First-principles data

Within HSE06@PBE, AuI4Li [P21/c] (biaxially strained by +1.5% in the (001) plane, cell otherwise fixed) is found to have a calculated smallest direct gap of 1.182 eV.

chalcopyrite CuGaSe2 (biaxially strained by +1.5% in the (001) plane, cell otherwise fixed) was studied in LDA (remark: doubtful: the gap is so narrow that the bands may be crossed or inverted), where its calculated smallest direct gap equals 0.019 eV. Measurements on unstrained CuGaSe2 (I-42d) find a band gap of 1.68 eV (bulk).

2H-GaP was studied in r²SCAN, where its calculated smallest direct gap equals 1.898 eV. Experimentally, GaP (P63mc) has a band gap of 2.19 eV (nanostructure, film, 10 K, photoluminescence excitation).

α-Li3N ((0001)-plane biaxial strain: +2%) was studied in HSE, where its calculated smallest direct gap equals 2.133 eV.

Within LDA, Ge2SSe3Sn2 [Pm] (external pressure of 3 GPa) (remark: doubtful: the gap is so narrow that the bands may be crossed or inverted) is found to have a calculated smallest direct gap of 0.241 eV.

Ge5P6Si [Cm] (under uniaxial strain of -1.2% in the [100] direction) was studied in PBE0@PBE, where its calculated smallest direct gap equals 1.353 eV.

Al5As2P3 [I-4m2] ((110)-plane biaxial strain: -1.5%) was studied in HSEsol, where its calculated smallest direct gap equals 2.074 eV.

AlTaO4 [C2/m] (-0.75% uniaxial strain along [010]) was studied in mBJ, where its calculated smallest direct gap equals 5.687 eV.

Within mBJ, BaCaHfO6Zr [I-4] (biaxially strained by +1% in the (100) plane, cell otherwise fixed) is found to have a calculated smallest direct gap of 4.882 eV.

HgSeTeZn [R3m] was studied in r²SCAN0, where its calculated smallest direct gap equals 1.268 eV.

Within HSE06@PBE, Bi2BrCd2IS4 [Cm] ((001)-plane biaxial strain: +1.2%) is found to have a calculated smallest direct gap of 2.475 eV.

Within HSE06@PBE, MgO2Zn [R-3m] is found to have a calculated smallest direct gap of 4.843 eV. In the lab, MgO2Zn (alloy, P63mc) shows a band gap of 4.5 eV (film).

AsGa2P [P3m1] was studied in HSE, where its calculated smallest direct gap equals 1.884 eV. When GaP0.5As0.5 (alloy, F-43m) is measured, the smallest direct gap is 2.04 eV (polycrystal, 1e+17 carriers per cm³, 300 K, electroreflectance).

Within HSE06@PBE, 2H-SiC [P63mc] (started as wurtzite) is found to have a calculated smallest direct gap of 5.054 eV. In experiments on SiC (3C, F-43m), the smallest direct gap is 6.0 eV (298 K).

AlInN3Sc [P3m1] ((0001)-plane biaxial strain: -1%) was studied in GW (G0W0 from PBE), where its calculated smallest direct gap equals 3.388 eV.

Within GGA-PBE, AuLiO [Fddd] (-2.25% axial strain along [100] at fixed cross-section) is found to have a calculated smallest direct gap of 0.717 eV.